Simulation summary

## antiperovskite Co3PdN
HSE06 results
density of states within about 0.4 eV of the Fermi level: 0.167 states/eV per atom
spin polarisation near the Fermi level: -68.45 %
largest spin moment on one atom: 2.009 μB
expt.: Co3PdN (Pm-3m): ordered moment = 1.2 μB (film, for Co, magnetometry)

## Sc3Au3ZnSn2 (Amm2, #38)
PET-MAD-S 1.6 (machine-learned potential) results
elastic Debye temperature: 201.3 K

## Hf4InTe8 (R-3m, #166), neutral missing hafnium atom (v_Hf) (site 1 of 2), simulation box of 26 atoms
optB86b-vdW results
density of states within about 0.4 eV of the Fermi level: 0.320 states/eV per atom

## Ta2O5 (Pmmn), Si substituting for O (site 1 of 3), 2.5% Si
r2SCAN results
calculated widest gap near the Fermi level: 1.468 eV
calculated gap between filled and empty levels: 0.575 eV
expt.: Ta2O5 (phase not stated): band gap = 4.0 eV (n-type)

## TiNbGaAl (Pmmm), Zr substituting for Ti, 1 in 8
r2SCAN results
density of states within about 0.4 eV of the Fermi level: 0.514 states/eV per atom

## Ti2Nb4Ni9 (Cm, #8)
r2SCAN results
density: 8.401 g/cm³
mean distance to the nearest neighbour: 2.508 Å
lattice constant a: 8.439 Å
lattice constant b: 11.04 Å
lattice constant c: 5.963 Å
β of the conventional cell: 134.9 °

## EuTiO3Cl, (100) film, about 9 Å thick, with Se for the outermost O
HSE06 results
electron affinity: 6.1 eV

## WAlO4 (Cmmm, #65), substitutional tellurium on the tungsten site (Te_W), 1 out of 4
r2SCAN results
density of states within about 0.4 eV of the Fermi level: 0.193 states/eV per atom

## FeZrAs2 (P4/nmm, #129), neutral arsenic antisite on the iron site (As_Fe), simulation box of 32 atoms
PBEsol+DMFT results
largest lasting moment of a d shell in the paramagnet: 0.497 μB
largest instantaneous moment of a d shell: 1.800 μB

## WPt8 (I4/mmm, #139), substitutional palladium on the platinum site (Pd_Pt) (next to 10 Pt and 2 W), 1 out of 24
r2SCAN results
substitution energy: 0.0 eV

## Fe13Ir3 (P4/mmm, #123), neutral missing iron atom (v_Fe) (site 2 of 4), iridium-rich, 32 atoms/cell
r2SCAN+rVV10 results
remark: doubtful: it includes the strain energy of another functional's geometry
formation energy: 1.9 eV

## La3Pd4 (R-3, #148)
HISS results
density of states within about 0.4 eV of the Fermi level: 0.495 states/eV per atom

## Hf2NbSe3Te3 (P1, #1)
rVV10 results
volume: 28 Å³ per atom

## AgCu5(110) surface (P4/mmm, #123), 7.5 Å thick film
r2SCAN results
remark: doubtful
density of states within about 0.2 eV of the Fermi level: 0.349 states/eV per atom

## ordered Mg0.25Cd0.75S0.25Te0.75(11-20) surface (R3m, #160), 4.5 Å thick film
PBEsol results
surface energy: 0.2 J/m²

## Ba2Pt3 (C2/c, #15), neutral missing platinum atom (v_Pt) (site 2 of 2), barium-rich, 30 atoms/cell
PET-OMAD-S (machine-learned potential) results
formation energy: 0.5 eV

## SrV3O8(110) surface (C2/m, #12), 4.7 Å thick film
HSE06 results
largest spin moment on one atom: 0.847 μB

## YPd7Si2 (I4/mmm, #139)
r2SCAN results
density of states within about 0.2 eV of the Fermi level: 0.280 states/eV per atom

## ZnGa2PoTe3 (Cm, #8)
v2-sregTM results
electron effective mass: 0.30 electron masses

## ordered Ba1.5Ca0.5Mg (P4/mmm, #123)
PET-OMat-S (machine-learned potential) results
elastic constant C44: 12.56 GPa
Poisson's ratio (Hill average): 0.260
longitudinal speed of sound in a polycrystal: 2.647 km/s
transverse speed of sound in a polycrystal: 1.508 km/s
elastic Debye temperature: 139.4 K

## CuSbSe (P213, #198), substitutional manganese on the antimony site (Mn_Sb), 1 out of 8
HSE06 results
net spin moment of the cell: 4.823 μB
largest spin moment on one atom: 4.608 μB

## Zr3InN (Cmcm, #63), neutral missing zirconium atom (v_Zr) (15-fold site), vs. pure elements, 30 atoms/cell
r2SCAN results
formation energy: 3.3 eV

## InSnSb (P3m1, #156), substitutional gallium on the tin site (Ga_Sn), x_Ga = 11.1%
HSEsol results
density of states within about 0.4 eV of the Fermi level: 0.360 states/eV per atom

## W2Pt4Ni3, (100)-oriented slab, thickness ≈ 8 Å, indices referred to the ordered cell, Cu substituted for the outermost Ni
PBEsol results
density of states within about 0.2 eV of the Fermi level: 0.804 states/eV per atom